Calculated properties

When the barium aluminum niobium oxide Ba₂AlNbO₆ (P4/mmm, No. 123) is calculated with GGA-PBE, the density is 6.149 g/cm³, the mean distance to the nearest neighbour is 2.152 Å, the lattice constant a is 4.043 Å, the lattice constant c is 8.103 Å and the mean distance from the Ba site to its 12 nearest neighbours is 2.866 Å.
When the tungsten molybdenum nitride WMo₂N₃ (P-6m2, No. 187) is calculated with GGA-PBEsol, the density is 11.73 g/cm³, the mean distance to the nearest neighbour is 2.158 Å, the lattice constant a is 2.829 Å and the lattice constant c is 17.06 Å.
We ran GGA-PBEsol on LuAlTa2O8 (P2) and found that its density is 8.563 g/cm³, its mean distance to the nearest neighbour is 1.935 Å, its lattice constant a is 4.732 Å, its lattice constant b is 5.621 Å, its lattice constant c is 5.045 Å and its β of the conventional cell is 90.82 °.
When PdCo (R-3m) is calculated with GGA-PBE (remark: not the ground state), the density is 10.22 g/cm³, the mean distance to the nearest neighbour is 2.646 Å, the lattice constant a is 2.691 Å, the lattice constant c is 12.85 Å and the mean distance from the Pd site to its 12 nearest neighbours is 2.669 Å.
When fluorite-type Al₂Pt (Fm-3m, No. 225) is calculated with GGA-PBEsol, the density is 8.037 g/cm³, the mean distance to the nearest neighbour is 2.557 Å, the lattice constant a is 5.904 Å and the mean distance from the Pt site to its 8 nearest neighbours is 2.557 Å. When Al2Pt (Fm-3m) is measured, the density is 7.963 g/cm³ (X-ray) and a = 5.912 Å (anti-CaF2 type, powder XRD with LaB6 standard).
When BaGeO₂S (P4/mmm, No. 123) is calculated with GGA-PBE, the density is 5.552 g/cm³, the mean distance to the nearest neighbour is 2.310 Å, the lattice constant a is 4.161 Å, the lattice constant c is 4.732 Å and the mean distance from the Ge site to its 4 nearest neighbours is 2.081 Å.
We ran GGA-PBEsol on ordered Ba₀.₅Sr₀.₅VO₃ (Fm-3m, No. 225) and found that its density is 6.076 g/cm³, its mean distance to the nearest neighbour is 2.093 Å, its lattice constant a is 7.732 Å and its mean distance from the V site to its 6 nearest neighbours is 1.933 Å.
We ran GGA-PBEsol on the rubidium potassium indium fluoride Rb₂KInF₆ (Fm-3m, No. 225) and found that its density is 3.839 g/cm³, its mean distance to the nearest neighbour is 2.349 Å, its lattice constant a is 9.123 Å and its mean distance from the In site to its 6 nearest neighbours is 2.078 Å. Experimentally, it has a = 9.091 Å (298 K, X-ray powder diffraction).
When GeSSe (P3m1, No. 156) is calculated with PBE+D3(BJ), the density is 4.894 g/cm³, the mean distance to the nearest neighbour is 2.480 Å, the lattice constant a is 3.505 Å, the lattice constant c is 5.858 Å and the mean distance from the Ge site to its 6 nearest neighbours is 2.495 Å. When GeSSe (α) is measured, the density is 4 g/cm³.
When GeBiTe2 (C2/m) is calculated with GGA-PBEsol, the density is 7.713 g/cm³, the mean distance to the nearest neighbour is 3.019 Å, the lattice constant a is 14.78 Å, the lattice constant b is 8.157 Å, the lattice constant c is 9.263 Å and the β of the conventional cell is 124.1 °.
When the tin oxide SnO₂ (P6₄22, No. 181) is calculated with GGA-PBEsol, the density is 3.707 g/cm³, the mean distance to the nearest neighbour is 1.929 Å, the lattice constant a is 5.968 Å, the lattice constant c is 6.567 Å and the mean distance from the Sn site to its 4 nearest neighbours is 1.929 Å. In experiments on SnO2 (cassiterite, P42/mnm), the density is 6.99 g/cm³ (gem-quality mineral).
When the gallium germanide Ga₃Ge₂ (P4/mbm, No. 127) is calculated with GGA-PBE, the density is 5.962 g/cm³, the mean distance to the nearest neighbour is 2.823 Å, the lattice constant a is 7.971 Å, the lattice constant c is 3.108 Å and the mean distance from the Ga site to its first shell of neighbours is 3.147 Å.
We ran GGA-PBE on wurtzite HgTe (P6₃mc, No. 186) and found that its density is 7.349 g/cm³, its mean distance to the nearest neighbour is 2.886 Å, its lattice constant a is 4.707 Å, its lattice constant c is 7.728 Å and its mean distance from the Hg site to its 4 nearest neighbours is 2.888 Å. In the lab, HgTe (zincblende, F-43m) shows a density of 8.08 g/cm³.
We ran GGA-PBE on the barium chromium antimonide BaCrSb₂ (I4/mmm, No. 139) and found that its density is 5.901 g/cm³, its mean distance to the nearest neighbour is 3.044 Å, its lattice constant a is 4.410 Å, its lattice constant c is 25.05 Å and its mean distance from the Cr site to its 4 nearest neighbours is 2.750 Å.
We ran GGA-PBEsol on the ruthenium germanide RuGe (Pm-3m, No. 221) and found that its density is 10.68 g/cm³, its mean distance to the nearest neighbour is 2.598 Å, its lattice constant a is 3.000 Å and its mean distance from the Ge site to its 8 nearest neighbours is 2.598 Å.
When AgYSe2 (P3m1) is calculated with GGA-PBE, the density is 5.204 g/cm³, the mean distance to the nearest neighbour is 2.712 Å, the lattice constant a is 4.708 Å, the lattice constant c is 5.896 Å and the mean distance from the Y site to its 4 nearest neighbours is 2.767 Å. When AgYSe2 (orthorhombic, AgErSe2 type, P212121) is measured, the density is 5.79 g/cm³ (X-ray density).
We ran GGA-PBEsol on the cesium yttrium silver chloride Cs₂YAgCl₆ (P4/mmm, No. 123) (P4/mmm configuration, 33% heteroatomic pairs) and found that its density is 3.659 g/cm³ and its mean distance to the nearest neighbour is 2.764 Å.
When CoCdSi₂As₂ (R3m, No. 160) is calculated with GGA-PBEsol, the density is 5.996 g/cm³, the mean distance to the nearest neighbour is 2.448 Å, the lattice constant a is 3.781 Å, the lattice constant c is 25.32 Å and the mean distance from the Cd site to its 8 nearest neighbours is 2.959 Å.
When the lithium hafnium molybdenum oxide Li₂HfMoO₆ (R-3, No. 148) is calculated with LDA, the density is 6.181 g/cm³, the mean distance to the nearest neighbour is 1.926 Å, the lattice constant a is 5.052 Å, the lattice constant c is 14.01 Å and the mean distance from the Hf site to its 6 nearest neighbours is 2.050 Å.
When the Hf-Mn-Zn compound HfMnZn (Ama2, No. 40) is calculated with GGA-PBE, the density is 10.87 g/cm³, the mean distance to the nearest neighbour is 2.526 Å, the lattice constant a is 8.183 Å, the lattice constant b is 8.742 Å, the lattice constant c is 5.104 Å and the mean distance from the Hf site to its 16 nearest neighbours is 2.991 Å.
We ran r²SCAN on NaInW2O8 (I-4) and found that its density is 7.331 g/cm³, its mean distance to the nearest neighbour is 1.895 Å, its lattice constant a is 5.107 Å, its lattice constant c is 11.00 Å and its mean distance from the In site to its 8 nearest neighbours is 2.306 Å. Measurements on NaInW2O8 (P2/c) find a density of 7.14 g/cm³ (X-ray density, X-ray diffraction).
When AlB5As6 (P-6m2) is calculated with PBE+D3(BJ), the density is 3.835 g/cm³, the mean distance to the nearest neighbour is 2.035 Å, the lattice constant a is 3.525 Å, the lattice constant c is 21.36 Å and the mean distance from the As site to its 3 nearest neighbours is 2.035 Å.
When ordered Ta₀.₅Nb₀.₅Sb (Imm2, No. 44) is calculated with GGA-PBE, the density is 10.04 g/cm³, the mean distance to the nearest neighbour is 2.801 Å, the lattice constant a is 3.729 Å, the lattice constant b is 3.752 Å, the lattice constant c is 12.23 Å and the mean distance from the Sb site to its 6 nearest neighbours is 2.813 Å.
When HfSiO₄ (Imm2, No. 44) is calculated with r²SCAN, the density is 3.204 g/cm³, the mean distance to the nearest neighbour is 1.694 Å, the lattice constant a is 5.824 Å, the lattice constant b is 9.922 Å, the lattice constant c is 9.706 Å and the mean distance from the Hf site to its 4 nearest neighbours is 1.928 Å. As measured, HfSiO4 (hafnon (zircon type), I41/amd) has a density of 6.97 g/cm³.